* BiSe in #225: PBE+D3(BJ) N(E) within ~0.2 eV of E_F 0.725 states/eV per atom, energy per atom referenced to the P-3m1 structure 144.0 meV/atom
* MgZn4S5 in R3m, at 16 GPa: BLYP electron effective mass m* 0.20 m_e
* Cu4GaAl7 in R3m: MACE-MPA-0 (machine-learned potential) min. optical phonon freq. at Γ (imag. as negative) 64.73 1/cm
* Sn6SSe3Te2 in #12, +1.2% biaxial strain in the (001) plane: PET-OMat-S (machine-learned potential) strain-induced change in total energy 1.571 meV/atom, average in-plane normal stress (+ tensile, − compressive) 0.720 GPa
* GdRu2Si2 in #139: DFT-LDA N(E) within ~0.2 eV of E_F 0.555 states/eV per atom, spin polarization P close to the Fermi level -12.59 %, largest single-site spin moment (m_max) 6.929 Bohr magnetons; vs expt.: ordered moment = 6.98 μB (for Gd, at 5 K, by neutron diffraction, on a powder)
* ZrBr4 in #13, -1.5% biaxial strain in the (001) plane: rev-vdW-DF2 strain-induced change in total energy 1.283 meV/atom, average in-plane normal stress (+ tensile, − compressive) -0.381 GPa
* PbGeCl4 in #166: PET-OMat-S (machine-learned potential) min. optical phonon freq. at Γ (imag. as negative) -110.2 1/cm
* MgS in P63mc, +3% biaxial strain in the (0001) plane: GGA-PBEsol calculated E_gap 2.93 eV
* CuPt-ordered GaAlAs2 in #160, -1.5% uniaxial strain along [0001]: r²SCAN+rVV10 calculated E_gap 1.29 eV
* Al4PAs2Sb in #156, on the lattice of Ga4PAs2Sb: GFN1-xTB (tight binding) stiffness matrix element C44 19.94 GPa, ν_H 0.245, longitudinal wave speed c_L in a polycrystal 4.509 km s⁻¹, isotropic aggregate V_S 2.621 km s⁻¹, Debye temperature from elastic constants 296.9 K
* S in #152, +1.6% biaxial strain in the (11-20) plane: PBE+D3(BJ) lattice parameter a 4.359 Å, lattice parameter c 4.481 Å, mass per unit volume 2.204 g/cc, average nearest-neighbor distance 2.084 Å, shortest S nearest-neighbour distance 2.084 Å, first-shell S bond distance (max.) 2.085 Å; vs expt.: unstrained S (rhombic α, Fddd): density = 2.07 g/cm³ (293 K)
* Ba2ZrNbO6 in #123, +2% uniaxial strain along [100]: GGA-PBE cell volume per atom 14.7 Å^3/atom
* BaFe2Se4 in #182: LAK magnetic moment per atom 0.00 μ_B/atom
* HfZrS4, 2D form: GGA-PBEsol lattice parameter a 3.613 Å, lattice parameter b 6.254 Å, average nearest-neighbor distance 2.530 Å, vertical distance between the top and bottom atoms 2.899 Å, shortest Hf nearest-neighbour distance 2.525 Å, first-shell Hf bond distance (max.) 2.530 Å
* Sn4GeSi3 in #6, -2% uniaxial strain along [010]: PET-OMAD-S (machine-learned potential) cell volume per atom 26.9 Å^3/atom
* Hf3Si3N8 in #5: GGA-PBEsol E_f -1.33 eV atom⁻¹